Simulation summary

r²SCAN gives rock-salt TiC (Fm-3m) (-1.5% uniaxial strain along [111]) a volume per atom of 10.0 A^3/atom. When unstrained TiC (Fm-3m) is measured, the volume is 10.13 Å³/atom (diffraction).
r2SCAN+D3(BJ) predicts that berndtite (SnS2) (P-3m1) (+1% biaxial strain in the (0001) plane) has a computed smallest valence-to-conduction band gap at the same k-point of 2.118 eV. Experiment gives unstrained SnS2 (P-3m1) a smallest direct gap of 2.88 eV (optical measurement).